As measured, Er3Al5O12 (Ia-3d) has a volume of 10.75 Å³/atom (295 K, diffraction). PBE0 predicts that cubic Er<sub>3</sub>Al<sub>5</sub>O<sub>12</sub> in Ia-3d, #230 has a volume of 10.6 Å³ per atom.

r2SCAN meta-GGA gives the (111) surface of Sr2YIrO6 in P21/c (remark: perhaps lowered by a distortion) a surface energy of 1.33 J/m².

r²SCAN+rVV10 predicts that tetragonal AgZnAuSiTe<sub>4</sub> in I-4, #82 has a bulk modulus of 54 GPa.

HSE06 hybrid DFT predicts that monoclinic CsBi(CO<sub>3</sub>)<sub>2</sub> in P2<sub>1</sub>, #4 has a strength of the strongest infrared line in HSE06 of 2247 km/mol per formula unit, a strength per volume of all the infrared lines in HSE06 of 40.59 km/mol per Å³ and a share of the strongest infrared line in the strength of all, in HSE06 of 29 %.

G0W0 from r²SCAN (with r²SCAN's spin-orbit coupling added) predicts that KSbO(OH)4 in P-1 has a theoretical least direct gap by G0W0 with spin-orbit coupling of 6.61 eV and a theoretical excess of the least direct gap over the band gap by G0W0 with spin-orbit coupling of 0.05 eV.

evGW0 predicts that cristobalite-type BPO<sub>4</sub> in I-4, #82 has a theoretical band gap of 11.71 eV.

r2SCAN meta-GGA gives monoclinic AlSnF<sub>5</sub> in P2<sub>1</sub>/c, #14 a net moment of 0.00 μB per atom.

r2SCAN meta-GGA gives monoclinic Sn<sub>2</sub>OIF in P2<sub>1</sub>/c, #14 an energy of formation of -1.39 eV per atom.

r²SCAN+rVV10 gives CdGaAsSe in R3m a density of 5.55 g/cm³, an energy above competing phases of 44 meV/atom and a cohesive energy of 3.07 eV/atom.

r2SCAN meta-GGA gives tetragonal Sc<sub>4</sub>Pt<sub>3</sub>AuHg<sub>4</sub> in P4mm, #99 a theoretical band gap of 0.00 eV.

Measurements on HfBe2 (P6/mmm) find a density of 8.322 g/cm³ (X-ray density). r2SCAN meta-GGA gives hexagonal HfBe<sub>2</sub> in P6/mmm, #191 a density of 8.33 g/cm³, an energy above competing phases of 3 meV/atom, a cohesive energy of 4.85 eV/atom and a states at Fermi level of 0.49 per eV per atom.

HSE06+D3 gives hexagonal Si<sub>2</sub>S in P6<sub>3</sub>/mmc, #194 a theoretical least direct gap of 0.08 eV, a density of 2.29 g/cm³ and an energy above competing phases of 444 meV/atom.

r²SCAN+rVV10 gives trigonal NaAl<sub>2</sub>GeAs in P3m1, #156 a density of 3.47 g/cm³, an energy above competing phases of 10 meV/atom and a cohesive energy of 3.53 eV/atom.

r²SCAN+rVV10 gives hexagonal ZrNi<sub>2</sub>Be<sub>3</sub> in P6/mmm, #191 (remark: the magnetic order is undecided) a largest atomic moment of 0.08 μB, a magnetisation of 0.06 T, a size of the spin polarisation at Fermi level of 17 % and a lead of parallel spins over the best other order of 2 meV per magnetic atom.

Measurements on HgIn2S4 (Fd-3m) find a volume of 22.57 Å³/atom (diffraction). r²SCAN+rVV10 predicts that spinel HgIn<sub>2</sub>S<sub>4</sub> has a volume of 23.1 Å³ per atom.

r2SCAN meta-GGA predicts that Be2GeSiN4 in Pmc21 has a lattice thermal conductivity along a at 300 K by the Boltzmann equation in r2SCAN of 149.75 W/(m K), a lattice thermal conductivity along b at 300 K by the Boltzmann equation in r2SCAN of 43.29 W/(m K), a lattice thermal conductivity along c at 300 K by the Boltzmann equation in r2SCAN of 81.33 W/(m K), a free path beyond which half of the heat is carried at 300 K by the Boltzmann equation in r2SCAN of 128.1 nm, a mean lattice thermal conductivity with one isotope of each element at 300 K by the Boltzmann equation in r2SCAN of 108.69 W/(m K) and a share of the heat-carrying phonons' scattering that is by four-phonon collisions at 300 K by the Boltzmann equation in r2SCAN of 2.0 %.

HSE06 hybrid DFT predicts that orthorhombic WO2 in Pnma has a net moment of 0.00 μB per atom.

r2SCAN meta-GGA predicts that a tetragonal Li<sub>2</sub>MgGa(112) slab in P4/nmm, #129 has a work function of 3.85 eV.

TASK predicts that orthorhombic Sr<sub>3</sub>AgHBrF<sub>3</sub> in Pmmn, #59 has a theoretical excess of the least direct gap over the band gap in TASK of 0.44 eV.

When ZnS (phase not stated) is measured, the formation enthalpy is -205.6 kJ/mol (298 K). r2SCAN meta-GGA gives 4H-ZnS an energy of formation of -0.98 eV per atom.

DFT (PBEsol) predicts that orthorhombic Ba<sub>12</sub>Hf<sub>6</sub>Zr<sub>5</sub>TiO<sub>36</sub> in Pmmm, #47 has a density of 7.35 g/cm³ and an energy above competing phases of 2 meV/atom.

DFT (PBEsol) gives the (10-14) surface of SrNi2As in R-3m (no spin) a work function of 3.38 eV.

G0W0 from r²SCAN (with r²SCAN's spin-orbit coupling added) gives trigonal BiMgZnAlTe<sub>2</sub> in P3m1, #156 a theoretical least direct gap by G0W0 with spin-orbit coupling of 0.87 eV and a theoretical excess of the least direct gap over the band gap by G0W0 with spin-orbit coupling of 0.00 eV.

r2SCAN meta-GGA gives L11 PtCu in R-3m a net moment of 0.00 μB per atom.

r²SCAN+rVV10 gives RuW2Te4 in P-1 a density of 9.21 g/cm³, an energy above competing phases of 17 meV/atom and a cohesive energy of 5.00 eV/atom.

r²SCAN+rVV10 predicts that hexagonal Hf<sub>3</sub>Se<sub>4</sub> in P6<sub>3</sub>/mmc, #194 has an energy of formation of -1.33 eV per atom.

HSE06 hybrid DFT gives tetragonal CuBe<sub>6</sub>AlSe<sub>8</sub> in P-42m, #111 an energy of formation of -0.89 eV per atom.

r2SCAN meta-GGA predicts that rhombohedral In<sub>2</sub>Ga<sub>3</sub>O<sub>6</sub>N in R3m, #160 has a shear modulus of 83 GPa and a Young's modulus of 219 GPa.

HSE06 hybrid DFT gives tetragonal MgCuSb in I-4c2, #120 a theoretical band gap of 0.35 eV.

HSE06 hybrid DFT predicts that cubic BaSrAlTaO<sub>6</sub> in F-43m, #216 has a volume of 12.2 Å³ per atom.

r2SCAN meta-GGA predicts that orthorhombic Cu<sub>3</sub>TeS<sub>2</sub> in Imm2, #44 has an energy of formation of -0.21 eV per atom.

HSE06, with r²SCAN's spin-orbit correction gives monazite-type LaVO<sub>4</sub> a theoretical band gap in the photodiode of 5.15 eV.